First-principles data

At the PET-OMAD-S (machine-learned potential) level, K<sub>2</sub>Bi<sub>4</sub>S<sub>7</sub> (#15) (remark: without LO-TO splitting) shows a highest phonon wavenumber at q = 0 (without LO–TO splitting) of 311 cm^-1.
According to PET-OMat-S (machine-learned potential), RuCoPd2Si8 (P2/m) (remark: doubtful: it relaxed to a cell whose proportions differ from the given one's by over 8%; without LO-TO splitting) has a highest phonon wavenumber at q = 0 (without LO–TO splitting) of 383 cm^-1.
At the PBEsol level, rocksalt VC (remark: without LO-TO splitting) shows a highest phonon wavenumber at q = 0 (without LO–TO splitting) of 567 cm^-1.
At the LDA level, TlSe-type TlInS<sub>2</sub> (#140) (strained +4.5% in shear between [001] and [100]) (remark: without LO-TO splitting) shows a highest phonon wavenumber at q = 0 (without LO–TO splitting) of 336 cm^-1.
Experiment gives InN (F-43m) a highest zone-centre phonon of 457 cm⁻¹ (film, Raman scattering). According to PBE, wurtzite InN (P63mc) (remark: without LO-TO splitting) has a highest phonon wavenumber at q = 0 (without LO–TO splitting) of 543 cm^-1.
At the PBE level, GaBP<sub>2</sub> (#160) (+1.6% (0001) biaxial strain, out-of-plane dimension fixed) (remark: without LO-TO splitting) shows a highest phonon wavenumber at q = 0 (without LO–TO splitting) of 703 cm^-1.
According to PBE, NaMgSb (#129) (under biaxial strain of -3.6% in the (001) plane) (remark: without LO-TO splitting) has a highest phonon wavenumber at q = 0 (without LO–TO splitting) of 289 cm^-1.
At the PET-MAD-S 1.6 (machine-learned potential) level, In2AlSbAs2 (I-4m2) (remark: without LO-TO splitting) shows a highest phonon wavenumber at q = 0 (without LO–TO splitting) of 338 cm^-1.